Computed values

## Pb2SSe (P4/mmm), under an applied pressure of 3 GPa
r2SCAN results
relative volume change: -4.840 %

## BaTiNi2Sb2 (R3m), [0001] axis strained uniaxially by +1%
MACE-MPA-0 (machine-learned potential) results
mean atomic volume: 23.2 Å3/atom

## Mo2S3Te (P3m1), +0.75% uniaxial strain along [0001]
PBE+D3(BJ) results
cell length a: 3.229 Å
lattice parameter c: 12.55 Å
density: 6.090 g/cm3
mean NN distance: 2.459 Å
shortest center-to-vertex distance in the S coordination polyhedron: 2.397 Å
longest S bond length in the first coordination shell: 2.420 Å

## Sr2HfPbO6 (I4/m)
r2SCAN results
density: 7.710 g/cm3
mean NN distance: 2.180 Å
cell length a: 5.799 Å
lattice parameter c: 8.416 Å
⟨d⟩ from the Pb site to its 6 NNs: 2.156 Å

## MnFeGe2 (P6/mmm), +0.5% (0001) biaxial strain
PET-OMat-S (machine-learned potential) results
E(ε) − E(0): 0.729 meV atom⁻¹
average in-plane stress (tensile positive): 1.593 GPa

## Mg4SSe2Te (P3m1)
PBE results
remark: without LO-TO splitting
maximum zone-center phonon frequency (no LO-TO splitting): 350 cm-1

## HfZrN2 (P-6m2)
vdW-DF-C09 results
density of states within about 0.2 eV of the Fermi energy: 0.262 states/eV per atom

## CuI (P4/nmm)
PBE+D3(BJ) results
total-energy difference E − E_R3m: -1.87 meV atom⁻¹

## ThRh2 (P6_3/mmc), under an applied pressure of 3 GPa
PBEsol results
mean atomic volume: 18.1 Å3/atom
measured: ThRh2 (P63/mmc) at ambient pressure: volume 18.09 Å³/atom (diffraction)

## Sn2GeSi (R3m)
MACE-MPA-0 (machine-learned potential) results
mean atomic volume: 28.3 Å3/atom

## NbWS2Te2 (P3m1)
PBE results
calculated bandgap: 0.00 eV

## Ga3AlN3As (P3m1)
LDA results
density: 5.589 g/cm3
mean NN distance: 1.985 Å
cell length a: 3.272 Å
lattice parameter c: 11.31 Å
⟨d⟩ from the As site to its 4 NNs: 2.364 Å

## GeSi7 (R3m)
GFN1-xTB (tight binding) results
average electron effective mass: 0.31 m_0

## double perovskite Cs2AgInBr6 (Fm-3m)
PET-OMat-S (machine-learned potential) results
G_H: 8.55 GPa
VRH-averaged elastic modulus E: 22.74 GPa
elastic stiffness c11: 31.79 GPa
elastic stiffness c12: 17.57 GPa
elastic stiffness c44: 9.67 GPa
isotropic Poisson ratio (VRH): 0.330

## Li2AgNiO3 (Pm)
PBE+U results
mean atomic volume: 11.0 Å3/atom

## TiPd2Te4Se2 (P3m1)
LDA results
density of states within about 0.2 eV of the Fermi energy: 0.528 states/eV per atom

## ramsdellite TiO2
PBE results
density: 3.761 g/cm3
mean NN distance: 1.890 Å
cell length a: 9.525 Å
b: 2.979 Å
lattice parameter c: 4.971 Å
⟨d⟩ from the Ti site to its 6 NNs: 1.986 Å
measured: density 3.87 g/cm³ (TiO2-R (ramsdellite)), a = 9.459, b = 2.958, c = 4.902 Å (diffraction, on the paper's own axes)

## CdPbS2 (P4/mmm), under an applied pressure of 2 GPa
LDA results
density of states within about 0.2 eV of the Fermi energy: 0.137 states/eV per atom

## CoCuGaSb (Pmc2_1)
SevenNet-l3i5 (machine-learned potential) results
K_0: 95 GPa

## Ag4In7Sb (R3m)
PBE results
density of states within about 0.4 eV of the Fermi energy: 0.378 states/eV per atom

## LaCeBr6 (P-6), [0001] axis strained uniaxially by +3%
r2SCAN results
net magnetic moment μ: 0.12 μ_B/atom

## HfSnS4 (Cmmm), +1% biaxial strain in the (001) plane
LDA results
remark: doubtful
density of states within about 0.2 eV of the Fermi energy: 0.109 states/eV per atom

## WMoTe4, sheet, +6% uniaxial strain along a shortest lattice vector
vdW-DF-cx results
harmonic average of the effective mass of holes over crystal directions: 0.491 m_0

## Co2Pd2Fe (R3m)
PBEsol results
calculated bandgap: 0.00 eV

## LiInC12 (P6/mmm)
GFN1-xTB (tight binding) results
density of states within about 0.4 eV of the Fermi energy: 0.184 states/eV per atom

## Ba2GdRuO6 (C2/m)
PBE+U results
maximum local spin moment: 6.840 Bohr magnetons

## Mn2CoNiSb2 (R3m), biaxially strained by +1.6% in the (11-20) plane, cell otherwise fixed
PBE results
remark: doubtful: the average over energy may be far from the value at the Fermi level itself, and can even change the other way
density of states within about 0.2 eV of the Fermi energy: 0.445 states/eV per atom
spin polarisation near the Fermi level: 72.04 %

## B1 MgS, [001] axis strained uniaxially by -1%
HSEsol results
calculated bandgap: 3.73 eV

## Mg2Zn2STe3 (Pm)
PET-OMAD-S (machine-learned potential) results
G_H: 17.16 GPa
VRH-averaged elastic modulus E: 45.51 GPa
isotropic Poisson ratio (VRH): 0.326
longitudinal sound velocity v_l (polycrystalline): 3.881 km s⁻¹
polycrystalline shear wave velocity: 1.971 km s⁻¹
Debye temperature derived from elastic moduli: 216.8 K

## SnSiC2 (P6_3mc), biaxially strained by -2.4% in the (0001) plane, cell otherwise fixed
PBE results
remark: without LO-TO splitting
maximum zone-center phonon frequency (no LO-TO splitting): 892 cm-1

## Te (Pmma)
r2SCAN results
mean atomic volume: 32.8 Å3/atom
measured: Te (P3121): volume 33.99 Å³/atom (diffraction)

## KH (Fm-3m)
PBE results
mean atomic volume: 23.1 Å3/atom
measured: volume 23.15 Å³/atom (diffraction)